DFT results

With PET-MAD-S 1.6 (machine-learned potential), we obtain for SnGaAl$_2$Nb$_{12}$ (Fm-3) an aggregate shear-wave velocity V$_S$ of 2.508 km s⁻¹ and a Debye temperature (elastic) of 320.7 K.
Calculations on the (010) surface of SnGeO4 (P21/c) (7.0 Å film) with PBE0@PBE yield a computed direct gap E$_g$,dir of 3.971 eV.
Calculations on K$_3$Cs(110) surface (P4/mmm) (t$_{film}$ = 7.6 Å) with DFT-PBEsol (remark: doubtful) yield a D(E) averaged from about 0.2 eV below to about 0.2 eV above E$_F$ of 1.011 states/eV per atom.
Calculations on LaYAl4 (I-4m2) with DFT-PBE yield a computed bandgap of 0.00 eV.
Calculations on K$_3$SbS$_4$(001) surface (I-43m) (t$_{film}$ = 7.7 Å) with PW91 (remark: doubtful: it includes the strain energy of another functional's geometry) yield a γ$_{surf}$ of 0.27 J/m².
As measured, KBH4 (P42/nmc) has a volume of 12.01 Å³/atom (diffraction). With DFT-PBE, we obtain for alpha-KBH$_4$ (F-43m) (remark: doubtful) a volume of 12.3 Å³/atom.
With PBE+D3(BJ), we obtain for Pb substituting for Na in NaSrIn3P4 (P-43m) (1 in 4) a computed largest spacing between adjacent energy levels near the Fermi level of 0.379 eV and a computed electronic gap between occupied and empty levels of 0.000 eV.
Calculations on InGaNAs (P3m1) with RPBE yield a D(E) averaged from about 0.2 eV below to about 0.2 eV above E$_F$ of 0.295 states/eV per atom.
With DFT-PBE, we obtain for Pd substituting for Ni (site 3 of 3) in PtNi3Si4 (Pm) (16.7% Pd) an a-axis lattice constant of 5.344 Å, a b of 3.439 Å, a unit-cell parameter c of 5.840 Å, a ⟨d⟩ from the doped site to its 10 NNs of 2.618 Å and a volumetric strain based on volume per atom of 2.891 %.
Calculations on KNaAg4S3 (Cm) with DFT (r2SCAN) yield a mean bond length at the K site for 13-fold coordination of 3.409 Å and a mean bond length at the Na site for 13-fold coordination of 3.382 Å.
With WC, we obtain for a sheet of WSeTe an ionization potential (IP) of 5.06 eV.
With DFT-PBEsol, we obtain for a neutral W vacancy in W2MoSi6 (Fmmm) (27-atom cell) a D(E) averaged from about 0.4 eV below to about 0.4 eV above E$_F$ of 0.163 states/eV per atom.
With HSE06@PBE, we obtain for a (010) film of AlGa$_2$NP$_2$ (slab thickness of about 7 Å, surface indexed in the ordered cell) an ionization potential (IP) of 6.05 eV.
With DFT-PBE, we obtain for the C$_\text{i}^{0}$ defect in TiZrSi$_4$ (F222) (relative to the pure elements, supercell of 36 atoms) a formation energy of 1.70 eV.
With DFT-PBE, we obtain for Bi substituting for Te in a sheet of Al2TeSe (1 in 9) an a-axis lattice constant of 3.927 Å, a thickness t measured between outermost atomic centres of 5.536 Å, a ⟨d⟩ from the doped site to its 3 NNs of 2.773 Å and an areal strain based on area per atom of -1.250 %.
Calculations on a sheet of AsN (Cmc21) (1 layer) with PET-MAD-S 1.6 (machine-learned potential) (remark: doubtful: it includes the strain energy of another functional's geometry) yield a formation energy from the elements of 0.31 eV/atom.
Calculations on Sn$_2$SiGe$_3$(11-20) surface (P3m1) (H-terminated 6.3 Å slab) with PBE+D3 (remark: doubtful: it includes the strain energy of another functional's geometry) yield a γ (relative to bulk and molecular H$_2$) of 0.380 J/m².
With HSE06@PBE, we obtain for a neutral Te vacancy (site 2 of 3) in MgZn5S3Te3 (Pm) (24-atom cell) a computed largest spacing between adjacent energy levels near the Fermi level of 1.834 eV and a computed electronic gap between occupied and empty levels of 1.834 eV.
Calculations on the (10-10) surface of LuS (P63/mmc) (18.8 Å film) with DFT (r2SCAN) yield a γ$_{surf}$ of 0.97 J/m².
With SevenNet-l3i5+D3(BJ) (machine-learned potential), we obtain for a sheet of SnSSe (Pm) (2-layer slab) a cleavage energy of 0.35 J/m².
Calculations on SnTiSr$_2$O$_6$(100) surface (I4/m) (t$_{film}$ = 5.5 Å) with rigid-ion Morse (force field) (remark: doubtful) yield a γ$_{surf}$ of 1.43 J/m².
With DFT (LDA), we obtain for the Ge$_\text{C}^{0}$ defect in Si$_2$CGe (R3m) (relative to the pure elements, supercell of 28 atoms) (remark: doubtful) a formation energy of -0.08 eV.
With PET-MAD-S 1.6 (machine-learned potential), we obtain for AuCuCd2Pb2 (F222) (remark: without LO-TO splitting) an ω$_{max}$(Γ) of 169 cm^-1.
Calculations on Hf$_2$SrBaO$_6$(100) surface (I-42m) (t$_{film}$ = 5.8 Å) with SevenNet-0 (machine-learned potential) yield a γ$_{surf}$ of 0.93 J/m².
Calculations on a sheet of CdMgI$_4$ (C2/m) (1-layer) with PBE+D3(BJ) yield an ionization potential (IP) of 6.26 eV.
Calculations on Ga$_3$In$_3$P$_5$As (Cm) with MACE-MPA-0 (machine-learned potential) yield a bulk modulus of 69 GPa.
With DFT-PBEsol, we obtain for the (10-10) surface of WN (P63/mmc) (7.3 Å film) a D(E) averaged from about 0.4 eV below to about 0.4 eV above E$_F$ of 0.435 states/eV per atom.
Calculations on the V$_\text{O}^{0}$ defect (site 3 of 6) in ZrHf$_3$O$_8$ (Amm2) (relative to the pure elements, supercell of 24 atoms) with SevenNet-l3i5 (machine-learned potential) yield a formation energy of 6.06 eV.
With DFT (r2SCAN), we obtain for the (10-10) surface of NiZnSn2 (P-3m1) (14.4 Å film) a computed bandgap of 0.00 eV.
Calculations on the B$_\text{C}$ defect (site 2 of 2) in 4H-SiC (1 in every 16 substituted) with DFT-PBEsol (remark: doubtful) yield an energy of substitution of 2.06 eV.
With DFT-PBEsol, we obtain for the (010) surface of TiVSi4 (Amm2) (8.7 Å film) an E$_{vac}$ − E$_F$ of 4.49 eV.
Calculations on the V$_\text{Hf}^{0}$ defect in HfBaS$_3$ (Pm-3m) (relative to the pure elements, supercell of 40 atoms) with PET-MAD-S 1.6 (machine-learned potential) yield a formation energy of 9.38 eV.